First-principles data

Calculations on CdGa$_3$Ni$_4$ (R-3m) with DFT (r2SCAN) yield a density of states within about 0.2 eV of the Fermi energy of 0.414 states/eV per atom.
In experiments on Bi2CaMn2 (P-3m1), the ordered moment is 3.85 μB (trigonal CaAl2Si2-type, for Mn, neutron diffraction). With N12, we obtain for Bi$_2$CaMn$_2$ (P-3m1) (remark: not the ground state; doubtful: it relaxed to a cell whose proportions differ from the given one's by over 8%) a density of states within about 0.2 eV of the Fermi energy of 1.247 states/eV per atom, a spin polarisation in the vicinity of the Fermi level of -46.66 % and a largest on-site spin moment of 2.959 μB.
With hybrid DFT (HSE06), we obtain for BiGaIn$_6$ (P4/mmm) (+3% biaxial strain parallel to (100)) a density of states within about 0.2 eV of the Fermi energy of 0.371 states/eV per atom.
With DFT (r2SCAN), we obtain for CrCoCuIn (P4/nmm) a density of states within about 0.2 eV of the Fermi energy of 0.593 states/eV per atom, a spin polarisation in the vicinity of the Fermi level of 41.57 % and a largest on-site spin moment of 3.055 μB.
Calculations on HfMgOSc$_2$ (P4/mmm) with DFT (LDA) yield a density of states within about 0.2 eV of the Fermi energy of 0.607 states/eV per atom.
Calculations on InTe$_2$ (P-3m1) (+0.5% biaxial strain parallel to (10-10)) with HSEsol yield a density of states within about 0.2 eV of the Fermi energy of 0.507 states/eV per atom and a Fermi velocity averaged over the Fermi surface of 8.203 10⁵ m/s.
With vdW-DF-C09, we obtain for H$_6$IrZn (R-3) a density of states within about 0.2 eV of the Fermi energy of 0.181 states/eV per atom.
With DFT (PBEsol), we obtain for Ag$_3$SiTe$_4$ (I-42m) (same cell size and shape as Cu$_3$SiTe$_4$) a density of states within about 0.2 eV of the Fermi energy of 0.477 states/eV per atom.